{"formula": "CaOBr", "case": "Cl-for-Br substitution in a sheet, site fraction 1/8", "xc": "HSE06", "calculated largest eigenvalue gap in the neighborhood of the Fermi level [eV]": 4.905, "calculated HOMO-LUMO gap [eV]": 4.905}
{"formula": "chalcopyrite MgSiAs2", "sg": "I-42d", "xc": "HSE06", "calculated largest eigenvalue gap in the neighborhood of the Fermi level [eV]": 1.839, "calculated HOMO-LUMO gap [eV]": 1.839, "experiment": "optical gap 1.83 eV (at an unstated temperature)"}
{"formula": "HgCd₂BeTe₄", "sg": "Pmm2", "case": "neutral Hg antisite on the Te site (next to 2 Cd and 2 Hg), 32-atom supercell", "xc": "HSE06", "calculated largest eigenvalue gap in the neighborhood of the Fermi level [eV]": 1.129, "calculated HOMO-LUMO gap [eV]": 1.129}
{"formula": "LiCs₂PO₄", "sg": "Cmc2₁", "case": "Na-for-Li substitution, site fraction 1/4", "xc": "HISS", "calculated largest eigenvalue gap in the neighborhood of the Fermi level [eV]": 6.819, "calculated HOMO-LUMO gap [eV]": 6.819}